DFT results

## ilmenite-type LiAsO₃, +1.6% biaxial strain in the (0001) plane
DFT (PBEsol) results
static dielectric constant: 11.2

## trigonal Hf₂SSeTe₂ (P3m1, No. 156)
DFT (PBE) results
average DOS within approximately ±0.4 eV of the Fermi level: 0.221 states/eV per atom

## cubic BiTlO₃ (Pm3̄m, No. 221)
r2SCAN meta-GGA results
average DOS within approximately ±0.2 eV of the Fermi level: 0.398 states/eV per atom
Hill-averaged shear modulus G_H: 63.88 GPa
Young's modulus (Voigt–Reuss–Hill average): 162.7 GPa
stiffness matrix element C11: 233.4 GPa
stiffness matrix element C12: 62.48 GPa
stiffness matrix element C44: 52.50 GPa

## orthorhombic Ga₂InP₃ (Cmc2₁, No. 36)
DFT (PBE) results
hole eff. mass (directional harmonic avg.): 0.210 m₀

## trigonal In₂CS (P3m1, No. 156), -1% biaxial strain in the (0001) plane
DFT (PBEsol) results
minimum optical phonon frequency ω_min at the Γ point (imaginary modes negative): 63.72 1/cm

## tetragonal Fe₂LiNaP₂ (P4mm, No. 99), -0.5% biaxial strain in the (001) plane
revPBE results
calculated E_gap: 0.00 eV

## tetragonal TiZrSn₂O₆ (P4mm, No. 99)
HSE06 hybrid DFT results
remark: doubtful: the step to a band edge, which was taken from another method's bands, may not hold here
calculated E_g (direct): 3.630 eV

## cubic Cr₂MnO₄ (F4̄3m, No. 216)
MACE-MPA-0 (machine-learned potential) results
V/N: 11.4 Å3/atom
measured: Cr2MnO4 (Fd-3m): volume 10.72 Å³/atom (diffraction)

## Nb2Ta3 (I4/mmm)
DFT (PBEsol) results
formation enthalpy: 0.00 eV/atom

## trigonal MoWS₂Se₂ (P3m1, No. 156), +2.4% biaxial strain in the (0001) plane, other dimensions held
GFN1-xTB (tight binding) results
E_strained − E_unstrained: 12.45 meV atom⁻¹
average in-plane stress (σ_xx + σ_yy)/2 (tensile > 0): 4.327 GPa

## monoclinic BaSO₃ (P2₁/m, No. 11)
r2SCAN meta-GGA results
V/N: 16.4 Å3/atom

## tetragonal Zr₈N₅ (P4̄m2, No. 115)
r2SCAN meta-GGA results
average DOS within approximately ±0.4 eV of the Fermi level: 0.470 states/eV per atom

## rhombohedral Nb₃Hf₄ZrN₈ (R3m, No. 160), at 10 GPa
CHGNet 0.3.0 (machine-learned potential) results
V/N: 11.1 Å3/atom

## Sn2GeSiO8 (P2/m), +4.5% biaxial strain in the (001) plane
revPBE+D3(BJ) results
hole eff. mass (directional harmonic avg.): 3.625 m₀
E_strained − E_unstrained: 37.80 meV atom⁻¹
average in-plane stress (σ_xx + σ_yy)/2 (tensile > 0): 12.62 GPa

## tetragonal SnPtMn (P4₂/mmc, No. 131)
DFT (PBEsol) results
V/N: 19.7 Å3/atom
measured: SnPtMn (F-43m): volume 20.47 Å³/atom (diffraction)

## orthorhombic Hf₂ScKO₆ (Amm2, No. 38)
DFT (PBE) results
calculated E_g (direct): 3.645 eV

## cubic AgMg₂Li (Fm3̄m, No. 225)
r2SCAN meta-GGA results
average DOS within approximately ±0.2 eV of the Fermi level: 0.319 states/eV per atom
Fermi velocity averaged over the Fermi surface: 11.03 10⁵ m/s

## face-centered cubic Sb
DFT (PBE) results
V/N: 27.4 Å3/atom
measured: volume 24.49 Å³/atom (diffraction)

## tetragonal Hf₂LaNaO₆ (P4/mmm, No. 123)
DFT (PBEsol) results
formation enthalpy: -3.33 eV/atom

## trigonal AlBP₂ (P3m1, No. 156)
PBE+D2 results
average DOS within approximately ±0.4 eV of the Fermi level: 0.306 states/eV per atom

## hexagonal Ni2In (P63/mmc), at 10 GPa
r2SCAN meta-GGA results
remark: doubtful: the average over energy may be far from the value at the Fermi level itself, and can even change the other way
average DOS within approximately ±0.2 eV of the Fermi level: 0.603 states/eV per atom

## Si
DFT-LDA results
density ρ: 2.369 g/cm^3
average nearest-neighbor distance ⟨d_NN⟩: 2.338 Å
lattice constant a: 5.401 Å
avg. NN distance at the Si site (4 neighbors): 2.338 Å
measured: density 2329 kg/m³ (diamond cubic, 298 K), a = 5.43 Å (diamond, 300 K)

## FeCoPtNi (Pmmm), -2% uniaxial strain along [010]
DFT-LDA results
remark: doubtful
Fermi velocity averaged over the Fermi surface: 3.291 10⁵ m/s

## Mo₂W₂S₅Se₃, ultrathin sheet, +3.6% uniaxial strain in its plane, at right angles to a shortest lattice vector, other dimensions held
r2SCAN meta-GGA results
calculated E_gap: 1.32 eV

## trigonal AlGaAsP₃ (P3m1, No. 156)
DFT (PBEsol) results
formation enthalpy: -0.14 eV/atom

## KTaO3 (Pm-3m), -1.5% uniaxial strain along [111]
DFT (PBE) results
V/N: 13.0 Å3/atom
measured: unstrained KTaO3 (Pm-3m): volume 12.69 Å³/atom (298 K, diffraction)

## monoclinic ZrCl₄ (P2/c, No. 13)
PBE+D3(BJ) results
V/N: 27.6 Å3/atom
measured: volume 27.82 Å³/atom (diffraction)

## trigonal HfSiO₄ (P3̄m1, No. 164)
DFT (PBE) results
formation enthalpy: -2.80 eV/atom
measured: HfSiO4 (hafnon (zircon structure), I41/amd): formation enthalpy -2050.6 kJ/mol (298 K, drop solution calorimetry)

## alpha-Si₃N₄
PBE+D3(BJ) results
hole eff. mass (directional harmonic avg.): 1.440 m₀

## orthorhombic Zr₂CaPbO₆ (Cmmm, No. 65)
r2SCAN+rVV10 results
minimum optical phonon frequency ω_min at the Γ point (imaginary modes negative): -113.3 1/cm

## tetragonal Sn₄PbSe₅ (I4/mmm, No. 139), +1.6% biaxial strain in the (001) plane
DFT (PBEsol) results
V/N: 27.5 Å3/atom

## orthorhombic Sb₂S₃ (Pnma, No. 62), +1.5% uniaxial strain along [010]
CHGNet 0.3.0+D3(BJ) (machine-learned potential) results
remark: without LO-TO splitting
maximum zone-center phonon frequency (no LO-TO splitting): 241 1/cm